{"formula": "TiRh2Ni", "sg": "P4/mmm", "case": "Fe_Ni defect, 1 out of 8", "xc": "SOGGA11", "remark": "doubtful", "total spin moment per cell [μB]": 2.172}
{"formula": "HfZr2Ni4Ge2Si2", "sg": "Immm", "xc": "PET-OMat-S (machine-learned potential)", "Voigt–Reuss–Hill shear modulus [GPa]": 88.24, "polycrystalline Young's modulus (Hill) [GPa]": 223.1, "ω_max(Γ) of the simulation cell [cm^-1]": 393.9, "enthalpy of mixing ΔH_mix from the Immm end members Zr3Ni4Ge2Si2 and Hf3Ni4Ge2Si2 [meV atom⁻¹]": 13.27, "ν (Hill average)": 0.264, "aggregate compressional wave velocity V_P [km/s]": 5.793}
{"formula": "ordered Hf0.75Ti0.25O2", "sg": "Immm", "xc": "hybrid DFT (HSE06)", "calculated energy gap [eV]": 4.30}
{"formula": "V3SiGe5", "sg": "C2", "xc": "DFT (r2SCAN)", "calculated density [g/cm³]": 7.124, "nearest-neighbor distance averaged over all atoms [Å]": 2.548, "a-axis length [Å]": 4.735, "unit cell dimension b [Å]": 8.209, "cell parameter along the c axis [Å]": 6.525, "conventional unit cell angle β [°]": 90.01}
{"formula": "CsCu3S2", "sg": "P-3m1", "xc": "hybrid DFT (HSE06)", "calculated widest band gap in the vicinity of the Fermi level [eV]": 2.684, "calculated electronic gap between occupied and empty levels [eV]": 2.684}
{"formula": "titanium ditelluride", "sg": "P63mc", "xc": "rVV10", "volume [Å³ per atom]": 28.4, "expt.": "TiTe2 (P-3m1): volume = 26.76 Å³/atom (diffraction)"}
{"formula": "alpha-Sn", "sg": "Fd-3m", "case": "(311) surface, 7.9 Å film, hydrogen-capped", "xc": "DFT (PBEsol)", "E_vac − E_VBM [eV]": 4.86}
{"formula": "Si3As4", "sg": "P-43m", "case": "neutral v_Si defect, simulation box of 28 atoms", "xc": "DFT (r2SCAN)", "avg. 1NN radial relaxation around the defect (+ outward, − inward) [Å]": -0.601, "maximum displacement of a host atom from its unrelaxed position [Å]": 0.801}
{"formula": "(010)-oriented NbRuP surface", "sg": "Pnma", "case": "t_film = 3.7 Å", "xc": "hybrid DFT (HSE06)", "electronic DOS in a window of about ±0.2 eV centered on the Fermi energy [states/eV per atom]": 0.689}
{"formula": "ordered Si0.25Ge0.75SSe", "sg": "P1", "xc": "r2SCAN+D3(BJ)", "enthalpy of formation [eV per atom]": -0.44}
{"formula": "(10-10)-oriented Fe7Co2 surface", "sg": "P-3m1", "case": "t_film = 3.4 Å", "xc": "PBEsol+DMFT", "calculated energy gap [eV]": 0.00}
{"formula": "Pt2Ag", "sg": "I4/mmm", "case": "Au_Pt defect, 1 out of 18", "xc": "DFT (PBEsol)", "electronic DOS in a window of about ±0.4 eV centered on the Fermi energy [states/eV per atom]": 0.989}
{"formula": "(100)-oriented CaHOF surface", "sg": "Pmn21", "case": "t_film = 10.6 Å", "xc": "PBEsol+D3(BJ)", "E_vac − E_VBM [eV]": 5.84}
{"formula": "Ba2ScPbO6", "sg": "Fm-3m", "case": "neutral Sc_Ba defect, simulation box of 30 atoms", "xc": "hybrid DFT (HSE06)", "electronic DOS in a window of about ±0.4 eV centered on the Fermi energy [states/eV per atom]": 0.546}
{"formula": "InSbS", "sg": "Cm", "xc": "SevenNet-l3i5+D3(BJ) (machine-learned potential)", "volume [Å³ per atom]": 27.0}
{"formula": "(101)-oriented Zr5VRu4 surface", "sg": "P4/mmm", "case": "t_film = 12.7 Å", "xc": "DFT (r2SCAN)", "nearest-neighbor distance averaged over all atoms [Å]": 2.737, "vertical distance between the film's topmost and bottommost nuclei [Å]": 12.12, "closest atom–atom distance [Å]": 2.552}
{"formula": "Y5GeTe4", "case": "(001) film, ~9 Å thick", "xc": "DFT (PBEsol)", "WF [eV]": 3.11}
{"formula": "Hf4IrAuSi4", "sg": "P4/m", "xc": "DFT (r2SCAN)", "calculated energy gap [eV]": 0.00}
{"formula": "In5N2As3", "sg": "Cm", "case": "S_N defect, 1 out of 6", "xc": "DFT (PBEsol)", "substitution energy [eV]": -1.54}
{"formula": "(001)-oriented Hf2Mo2C3 surface", "sg": "C2/m", "case": "t_film = 10.4 Å", "xc": "DFT (r2SCAN)", "electronic DOS in a window of about ±0.2 eV centered on the Fermi energy [states/eV per atom]": 0.532}
{"formula": "CaNi4O8", "sg": "R-3m", "case": "As substituting for Ni (site 1 of 2), 1 in 8", "xc": "Hartree-Fock", "total spin moment per cell [μB]": 5, "largest single-site spin moment (m_max) [μB]": 1.858}
{"formula": "(001)-oriented NaCl-type neptunium nitride surface", "case": "t_film = 4.8 Å", "xc": "DFT (PBEsol)", "nearest-neighbor distance averaged over all atoms [Å]": 2.193, "vertical distance between the film's topmost and bottommost nuclei [Å]": 2.502, "closest atom–atom distance [Å]": 2.193}
{"formula": "AgAl2Te4", "sg": "P-42m", "xc": "r2SCAN+SOC", "electronic DOS in a window of about ±0.4 eV centered on the Fermi energy [states/eV per atom]": 0.395}
{"formula": "Nb5Ge", "sg": "Cmmm", "xc": "OFR2", "remark": "doubtful: it includes the strain energy of another functional's geometry", "enthalpy of formation [eV per atom]": -0.17}
{"formula": "Y15RuO24", "sg": "R-3", "xc": "hybrid DFT (HSE06)", "remark": "doubtful", "calculated widest band gap in the vicinity of the Fermi level [eV]": 2.477}
{"formula": "(010)-oriented Ba2CaF6 surface", "sg": "Immm", "case": "t_film = 5.9 Å", "xc": "HISS", "conduction band minimum below the vacuum level [eV]": 1.78}
{"formula": "(10-10)-oriented CaLa2ZrO6 surface", "sg": "R-3", "case": "t_film = 5.2 Å", "xc": "DFT (r2SCAN)", "conduction band minimum below the vacuum level [eV]": 1.58}
{"formula": "LaYSb", "sg": "P4/nmm", "xc": "hybrid DFT (HSE06)", "elastic stiffness constant C33 [GPa]": 137.7, "elastic stiffness constant C44 [GPa]": 32.39, "ν (Hill average)": 0.238, "aggregate compressional wave velocity V_P [km/s]": 4.249, "aggregate shear-wave velocity V_S [km/s]": 2.492, "Θ_D (elastic) [K]": 261.4}
{"formula": "(10-10)-oriented BaLaTe2 surface", "sg": "R-3m", "case": "t_film = 6.7 Å", "xc": "DFT (PBEsol)", "electronic DOS in a window of about ±0.2 eV centered on the Fermi energy [states/eV per atom]": 0.861}
{"formula": "V6Mo5In", "sg": "Immm", "xc": "r2SCAN+rVV10", "volume [Å³ per atom]": 14.6}
{"formula": "ordered In0.5Al0.5P0.5Sb0.5", "sg": "P1", "case": "neutral v_In defect (site 2 of 4), simulation box of 32 atoms", "xc": "PBEsol+SOC", "remark": "doubtful: the moment doesn't fit the electron count, so bands are partly filled on this k-mesh", "total spin moment per cell [μB]": 1.78, "largest single-site spin moment (m_max) [μB]": 0.197, "maximum absolute site-resolved orbital moment m_orb [μB]": 0.008}
{"formula": "Zn2SiO4", "sg": "R-3", "case": "Mg substituting for Zn (site 1 of 2), 1 in 12", "xc": "DFT (r2SCAN)", "a-axis length [Å]": 13.94, "cell parameter along the c axis [Å]": 9.293, "average distance from the impurity site to the 4 nearest atoms [Å]": 1.953, "relative variation of the volume per atom [%]": 0.019}